We ran DFT (PBEsol) on tetragonal calcium platinum nitride CaPtN in P42/mmc and found that its C33 is 118.7 GPa, its C44 is 34.17 GPa, its Hill-averaged Poisson ratio is 0.308, its longitudinal wave velocity of the polycrystalline aggregate is 4.731 km/s, its S-wave velocity of the polycrystalline material is 2.491 km/s and its Θ_D (elastic) is 326.1 K.
We ran r2SCAN0 on cubic perovskite strontium metasilicate ((001) in-plane biaxial strain of -0.5%) and found that its computed bandgap energy is 6.4 eV.
Measurements on U3O8 (Amm2) find a band gap of 1.89 eV (film, UV-vis spectroscopy). We ran HSE12s on hexagonal triuranium octoxide (input structure in space group P-62m) (remark: doubtful) and found that its computed bandgap energy is 0.0 eV.
When C5H4N2O3S2 in P-1 (-2.4% biaxial strain in the (001) plane) is calculated with r2SCAN meta-GGA, the computed smallest valence-to-conduction band gap at the same k-point is 2.475 eV.